First-principles data

Formula & Space group & Method & Volume per atom [Å³ per atom] & measured \\
\hline
LaGa2Al & Amm2 & r2SCAN & 21.8 & - \\
C26H26BrN3O3 & P1 & r2SCAN+rVV10 & 9.7 & - \\
RbLiThS3 & Cmcm & r2SCAN+rVV10 & 26.5 & - \\
Li2AmBr6 & P-31m & r2SCAN+rVV10 & 27.9 & - \\
NiIrCuGe & F-43m & r2SCAN & 12.5 & - \\
ZnGa5Bi & P4/mmm & r2SCAN & 20.3 & - \\
Ni2GaAs & P21/c & r2SCAN & 13.4 & - \\
Ru2VSi & Fm-3m & r2SCAN & 12.8 & - \\
RbCdRhBr6 & P312 & r2SCAN+rVV10 & 33.4 & - \\
Zr6MnGa2 & P-62m & r2SCAN & 20.2 & - \\
Tl8NpSe6 & R-3 & r2SCAN+rVV10 & 31.5 & - \\
IrGe2 & I4/mcm & r2SCAN & 15.9 & - \\
MoCr2Rh5 & I4/mmm & r2SCAN & 13.8 & - \\
Mn2TeSe3 & P-3m1 & r2SCAN+rVV10 & 22.2 & - \\
RbRhUS3 & Cmcm & r2SCAN & 24.1 & - \\
La2Pd4Ge3P & P-4m2 & r2SCAN & 19.2 & - \\
La8PtAu2 & C2/m & r2SCAN & 30.9 & - \\
Np2Pd2In & P4/mbm & r2SCAN & 23.1 & - \\
YSc2Mg & Immm & r2SCAN & 26.3 & - \\
LaPt2In2 & P21/m & r2SCAN & 21.6 & - \\
Mg2Co3Ga & R-3m & r2SCAN & 13.9 & - \\
LaIrC2 & Cc & r2SCAN & 15.2 & - \\
Ti5NiRh4 & P4/mmm & r2SCAN & 14.5 & - \\
Fe5Si3 & Pbam & r2SCAN & 11.2 & Fe5Si3 (P63/mcm): volume = 11.58 Å³/atom (diffraction) \\
La6CrGe2Se14 & P1 & r2SCAN+rVV10 & 26.4 & - \\
RuIr6Zn & P4/mmm & r2SCAN & 14.0 & - \\
Pr2MgNi2 & P4/mbm & r2SCAN & 22.2 & - \\
YbNi4B & P6/mmm & r2SCAN & 12.0 & - \\
AlAsSe4 & C2/c & r2SCAN+rVV10 & 29.0 & - \\
AgHgSeCl & Pbam & r2SCAN+rVV10 & 25.8 & - \\
HfZrCS & P63mc & r2SCAN & 15.2 & - \\
tungsten monophosphide & P-6m2 & r2SCAN & 14.5 & WP (Pnma): volume = 14.39 Å³/atom (diffraction) \\